DFT results

| crystal | space group | case | functional | remark | result | experimental value |
|---|---|---|---|---|---|---|
| ordered Hf$_{0.5}$Zr$_{0.25}$Ti$_{0.25}$O$_2$ | P$\bar{4}$m2 | at 6 GPa | PBE | - | unit-cell parameter a 3.528 Å; c 10.30 Å; ρ 8.088 g/cm³; mean distance to the closest neighbouring atom 2.025 Å; min. Zr–1NN distance 2.049 Å; distance from zirconium to the furthest atom in its first coordination sphere 2.049 Å | - |
| TaTiC$_2$ | P2/m | +0.75% uniaxial strain along [001] | r²SCAN | - | distance from titanium to the furthest atom in its first coordination sphere 2.228 Å; mean ε$_{trans}$ -0.162 % | - |
| Co$_3$IrRu$_2$Ta$_2$ | C2/m | +1.5% biaxial strain in the (001) plane | PBEsol | - | volume 13.5 A^3/atom | - |
| MgZnSe2 | P3m1 | - | PBE | - | formation enthalpy -0.97 eV atom⁻¹ | - |
| La2YAlO6 | R-3 | - | SevenNet-0+D3(BJ) (machine-learned potential) | - | compression modulus 141 GPa | - |
| Al$_2$SrB$_2$O$_7$ | R32 | - | r²SCAN | - | calculated energy gap 5.25 eV | - |
| Cd2SeTe | P-4m2 | - | PET-MAD-S 1.6+D3(BJ) (machine-learned potential) | - | compression modulus 44 GPa | - |
| SnNbBa$_2$O$_6$ | P4/mmm | +1.6% biaxial strain in the (110) plane, other dimensions held | PBE | - | calculated energy gap 0.00 eV | - |
| RbYS2 | R-3m | +2% biaxial strain in the (11-20) plane | PBE | - | unit-cell parameter a 4.131 Å; c 23.49 Å; ρ 3.475 g/cm³; mean distance to the closest neighbouring atom 2.931 Å; min. S–1NN distance 2.781 Å; distance from sulfur to the furthest atom in its first coordination sphere 2.817 Å | unstrained RbYS2 (R-3m): a = 4.044 Å (X-ray diffraction) |
| ordered GaP$_{0.75}$As$_{0.25}$ | Pm | - | r²SCAN | - | formation enthalpy -0.49 eV atom⁻¹ | - |
| Ni$_9$PtFe$_2$ | Cmmm | -0.8% uniaxial strain along [100] | PBEsol | - | unit-cell parameter a 4.964 Å; unit cell dimension b 15.00 Å; c 3.524 Å; ρ 10.57 g/cm³; mean distance to the closest neighbouring atom 2.440 Å; min. Pt–1NN distance 2.482 Å | - |
| NiPt$_2$CoGe$_4$ | Pm | +1.6% uniaxial strain along [100] | PET-OMat-S (machine-learned potential) | - | volume 15.2 A^3/atom | - |
| CdI2-type HfSe$_2$ | - | -1.5% biaxial strain in the (0001) plane | PBE+D3(BJ) | - | unit-cell parameter a 3.660 Å; c 6.100 Å; ρ 7.894 g/cm³; mean distance to the closest neighbouring atom 2.658 Å; min. Hf–1NN distance 2.658 Å; distance from hafnium to the furthest atom in its first coordination sphere 2.658 Å | unstrained HfSe2 (P-3m1): density = 7.46 g/cm³; unstrained HfSe2 (octahedral coordination, P-3m1): a = 3.748, c = 6.159 Å |
| rutile HfO$_2$ | P4$_2$/mnm | +2% uniaxial strain along [110] | PBEsol | - | volume 12.5 A^3/atom | unstrained HfO2 (P21/c): volume = 11.53 Å³/atom (diffraction) |
| alpha-Cr$_2$O$_3$ | - | +1% biaxial strain in the (0001) plane | PBEsol+U | - | largest atomic spin magnetic moment 2.936 Bohr magnetons | unstrained Cr2O3 (R-3c): ordered moment = 2.76 μB (for Cr, extrapolated to 0 K) |
| Ta$_3$W$_4$ | I4mm | on the lattice of W4Mo3 | PBEsol | - | DOS within ~0.2 eV of E$_F$ 0.702 states/eV per atom | - |
| TaLuO$_4$ | P$\bar{4}$m2 | - | LDA | doubtful | electron band mass 0.62 m0 | - |
| 3C-SiC | F-43m | +1.5% shear strain between [001] and [110] | GLLB-SC | - | calculated energy gap 2.41 eV | unstrained SiC (β (cubic, 3C), F-43m): band gap = 2.3 eV |
| Co2AgAl3 | Cm | - | PBE | - | volume 13.6 A^3/atom | - |
| ordered K$_{0.5}$Li$_{0.5}$TaO$_3$ | R3 | +1.2% biaxial strain in the (0001) plane | rev-vdW-DF2 | - | electron band mass 0.67 m0 | - |
| AlGaO$_3$ | R$\bar{3}$ | - | MACE-MPA-0 (machine-learned potential) | - | formation enthalpy -2.58 eV atom⁻¹ | - |
| Zr$_2$TiS$_6$ | - | two-dimensional structure, +2.4% uniaxial strain in its plane, at right angles to a shortest lattice vector, other dimensions held | HSE03 | - | ionisation energy 6.63 eV | - |
| MoO$_3$ | - | two-dimensional structure, +1.5% biaxial strain in its plane | PBEsol | - | calculated direct band gap 2.747 eV | - |
| Cs$_3$Cl$_2$Br | P$\bar{6}$m2 | - | PBE+D3(BJ) | - | compression modulus 14 GPa | - |